Calculated properties

Within GGA-PBE, HfTaGa6 (#225) (nonmagnetic calculation) is found to have a modulus of rigidity of 12 GPa and an E-modulus of 35 GPa.
Within r²SCAN, LiScSi (#189) is found to have a V/N of 17 Å³ per atom.
half-Heusler ZrIrSb was studied in r²SCAN, where its ΔEf equals -1.1 eV atom⁻¹.
Cu3BrCl2 (#119) was studied in r²SCAN+rVV10, where its net spin moment equals 0.0 μB per atom.
Within r²SCAN, CaSiF6 (#36) is found to have a net spin moment of 0.0 μB per atom.
ordered Hf0.5Ti0.5NCl (#25) was studied in r²SCAN+rVV10, where its V/N equals 18 Å³ per atom.
Within r²SCAN, Rb3LaF6 (#14) is found to have a ΔEf of -3.5 eV atom⁻¹.
Within r²SCAN+U, Li7Mo8O16 (#8) is found to have a ρ of 5.41 g/cc and an energy above the lowest-energy combination of other phases of 37 meV/atom.
Within HSE, LiAl(CO3)2 (#122) is found to have a ΔEf of -1.9 eV atom⁻¹.
When GdIr2 (Fd-3m) is measured, the saturation moment per atom is 2.3 μB (MgCu2 type, 0 K). Within r²SCAN, GdIr2 (Fd-3m) is found to have a largest site-resolved magnetic moment of 7.11 μ_B, a magnetization of 1.52 T, an unsigned degree of spin polarisation at EF of 14 % and an energetic preference for ferromagnetism over the lowest-lying alternative ordering of 18 meV per magnetic atom.
Measurements on LiFe2F6 (P42nm) find a volume of 11.34 Å³/atom (diffraction). Within r²SCAN+U, LiFe2F6 (#5) is found to have a V/N of 11 Å³ per atom.
Ta3CN (#63) was studied in r²SCAN+rVV10, where its net spin moment equals 0.0 μB per atom.